At the DFT-r2SCAN level, LaGd3Mg2Ni3 (space group Amm2, orthorhombic) shows a volume of 23.2 Å³/atom. At the DFT-r2SCAN level, Mg(BrO3)2 (space group P-3) shows a volume of 14.2 Å³/atom. According to DFT-r2SCAN, Ca2LaF7 (space group Imm2, orthorhombic) has a volume of 13.2 Å³/atom. According to DFT-r2SCAN, K2CuFeF6 (space group I4/mmm) has a volume of 13.7 Å³/atom. According to r2SCAN+rVV10, europium(II) carbonate (EuCO3) (space group P21/m, monoclinic) has a volume of 12.8 Å³/atom. According to DFT-r2SCAN, HfCoCuGa (space group P3m1, trigonal) has a volume of 14.1 Å³/atom. According to DFT-r2SCAN, europium orthosilicate (Eu2SiO4) (space group Cmcm, orthorhombic) has a volume of 14.8 Å³/atom. Experiment gives Eu2SiO4 (Pnma) a volume of 14.10 Å³/atom (diffraction). According to DFT-PBE, PtAuZn2 (space group I4/mmm, tetragonal) has a volume of 15.3 Å³/atom. At the DFT-PBE level, KCaBi (space group P4/nmm, tetragonal) shows a volume of 41.6 Å³/atom. According to DFT-PBE, LiTlSe2 (space group I-42d, tetragonal) has a volume of 28.2 Å³/atom. According to DFT-r2SCAN, LaNb3WO12 (space group Pm, monoclinic) has a volume of 14.2 Å³/atom. At the DFT-r2SCAN level, Ta4O7Cl5 (space group Cmmm, orthorhombic) shows a volume of 30.9 Å³/atom. At the DFT-PBE level, NaB2F7 (space group C2/c, monoclinic) shows a volume of 15.4 Å³/atom. At the r2SCAN+rVV10 level, potassium azide (KN3) (space group C2/m, monoclinic) shows a volume of 15.9 Å³/atom. When KN3 (I4/mcm) is measured, the volume is 16.62 Å³/atom (diffraction). At the DFT-HSE06 level, Cs3AuC4 (space group Pmmm, orthorhombic) shows a volume of 32.4 Å³/atom. At the r2SCAN+rVV10 level, La3SnSe3 (space group R3c, rhombohedral) shows a volume of 27.8 Å³/atom.